Calculated properties

## Ni, +2.25% shear, axes [110] and [001]
GGA-PBE results
electronic DOS in a window of about ±0.2 eV centered on the Fermi energy: 1.692 states/eV per atom
average v_F: 2.748 10⁵ m/s
spin polarisation of the electronic states near the Fermi level: -79.58 %
highest spin moment of any atom: 0.627 Bohr magnetons
energy difference ΔE with respect to the unstrained lattice: 2.275 meV/atom
stress in shear: 2.966 GPa
observed: unstrained Ni (Fm-3m): ordered moment = 0.6 μB (for Ni, reduced to saturation at 0 K)

## AgClNiP (R3m)
r²SCAN results
remark: doubtful: the average over energy may be far from the value at the Fermi level itself, and can even change the other way
electronic DOS in a window of about ±0.2 eV centered on the Fermi energy: 0.619 states/eV per atom

## C2TaV (P-6m2)
GGA-PBE results
electronic DOS in a window of about ±0.2 eV centered on the Fermi energy: 0.479 states/eV per atom

## ThRh2 (Fd-3m)
r²SCAN results
electronic DOS in a window of about ±0.2 eV centered on the Fermi energy: 0.897 states/eV per atom

## N2Na4OsS (P4/mmm)
GGA-PBEsol results
electronic DOS in a window of about ±0.2 eV centered on the Fermi energy: 0.166 states/eV per atom

## BInP2 (R3m), +3% biaxial strain parallel to (10-10)
GGA-PBE results
electronic DOS in a window of about ±0.2 eV centered on the Fermi energy: 0.083 states/eV per atom
energy difference ΔE with respect to the unstrained lattice: 18.15 meV/atom
direction-averaged in-plane stress σ_ip (positive for tension): 5.067 GPa

## CSi (P6_3/mmc)
RPBE results
electronic DOS in a window of about ±0.2 eV centered on the Fermi energy: 0.120 states/eV per atom
ΔE (vs. Cm phase): 64.77 meV/atom

## WMo3N4 (C2/m), +2.4% biaxial strain in the (100) plane
rSCAN results
electronic DOS in a window of about ±0.2 eV centered on the Fermi energy: 0.399 states/eV per atom

## Se2Ta, 2D sheet, uniaxial strain of +1.5% parallel to the shortest primitive vector, no Poisson relaxation
GGA-PBE results
electronic DOS in a window of about ±0.2 eV centered on the Fermi energy: 0.813 states/eV per atom
energy difference ΔE with respect to the unstrained lattice: 2.319 meV/atom
2D uniaxial stress σ (positive in tension): 1.403 N/m

## B3N2As (P3m1), on the lattice of B3N2P
LDA results
electronic DOS in a window of about ±0.2 eV centered on the Fermi energy: 0.094 states/eV per atom

## CHfTa (R3m)
GGA-PBEsol results
electronic DOS in a window of about ±0.2 eV centered on the Fermi energy: 0.600 states/eV per atom
average v_F: 4.197 10⁵ m/s

## Sr2TiMoO6 (I4/m)
GGA-PBEsol results
electronic DOS in a window of about ±0.2 eV centered on the Fermi energy: 0.316 states/eV per atom
highest spin moment of any atom: 0.000 Bohr magnetons